DFT results

Crystal, Space group, Case, Theory, Result, experiment
AlBAs2, R3m, at 15 GPa, PBE0, "calculated direct gap E_g,dir 2.389 eV", -
rock salt indium nitride, -, +0.5% uniaxial strain along [111], HISS, "calculated direct gap E_g,dir 2.969 eV; strain energy 0.353 meV/atom; axial stress under uniaxial loading (tensile positive) 1.846 GPa", unstrained InN (P63mc): band gap = 0.7 eV (approximate)
MgPb₂SnS₄, #10, -1.2% uniaxial strain along [100], HISS, "calculated direct gap E_g,dir 0.181 eV", -
stannite Cu₂HgSnTe₄, -, "+2.25% biaxial strain in the (001) plane, other dimensions held", hybrid DFT (HSE06), "calculated direct gap E_g,dir 0.325 eV; strain energy 9.076 meV/atom; average of the two in-plane principal stresses (tension taken as positive) 2.057 GPa", -
rhombohedral lithium niobate, #161, "+2% biaxial strain in the (0001) plane, other dimensions held", hybrid DFT (HSE06), "calculated direct gap E_g,dir 5.023 eV", unstrained LiNbO3 (R3c): smallest direct gap = 4.12 eV (optical absorption)
GaAl₂N₃, #139, -, GLLB-SC, "calculated direct gap E_g,dir 5.023 eV", "GaAl2N3 (alloy, P63mc): band gap = 4.87 eV (film, optical transmittance and reflectance)"
SrBi2TiO6, R3, at 4 GPa, GW (G0W0 from HSE06), "calculated direct gap E_g,dir 4.179 eV", -
magnesium aluminate spinel, #227, -, DSH, "calculated direct gap E_g,dir 9.046 eV", -